Calculated properties

delta-TiH2 [Fm-3m] by rSCAN -> calculated bandgap 0.00 eV [observed: band gap 0 eV (metallic, no gap)]
CdZnSe2 [P3m1] by DFT (PBEsol) -> calculated lowest direct band-gap energy E_dir 0.662 eV [observed: CdZnSe2 (alloy, F-43m): band gap 2.1 eV (experimental value quoted from Adachi's 2009 compilation)]
TaTi3Si4 [Pmmm], (001) plane strained biaxially by +1.6% by r2SCAN meta-GGA -> DOS near EF (about ±0.2 eV) 0.570 states/eV per atom, strain-induced change in total energy 3.703 meV atom⁻¹, mean in-plane normal stress in the tension-positive convention 2.638 GPa
NaMo3Se3 [P63/m], -0.5% biaxial strain in the (11-20) plane by GFN1-xTB (tight binding) -> volume per atom 18.8 Å³ per atom
NbCrAlC [P-6m2], (11-20) plane strained biaxially by +0.8% by AM05 -> DOS near EF (about ±0.2 eV) 0.685 states/eV per atom
alpha-Bi2SeO5, under uniaxial strain of +1.5% in the [001] direction by PBE+D3(BJ) -> first-shell Se bond distance (max.) 1.755 Å, mean ε_trans -0.451 %
GeSi2N4 [R3m], pressurized to 8 GPa by r2SCAN meta-GGA -> a 5.525 Å, unit-cell edge length c 13.61 Å, theoretical density 5.118 g/cc, nearest-neighbor distance averaged over all atoms 1.826 Å, min. N–1NN distance 1.774 Å, first-shell N bond distance (max.) 1.951 Å
NaLaHfTiO6 [F-43m] by MACE-MPA-0 (machine-learned potential) -> enthalpy of formation -3.24 eV/atom
rhombohedral sodium niobate [R3c], under uniaxial strain of +0.75% in the [0001] direction by HSE06@PBE -> calculated lowest direct band-gap energy E_dir 4.743 eV [observed: unstrained NaNbO3 (Pbcm): smallest direct gap 4.45 eV (295 K, spectroscopic ellipsometry)]
Al4Sb3Bi [P-4m2] by SevenNet-0+D3(BJ) (machine-learned potential) -> bulk modulus 53 GPa
TaNb3As2Bi2 [Cm] by r2SCAN meta-GGA (remark: doubtful: it includes the strain energy of another functional's geometry) -> enthalpy of formation -0.22 eV/atom
K2CuBiBr6 [Fm-3m], pressurized to 1 GPa by GLLB-SC -> calculated bandgap 1.81 eV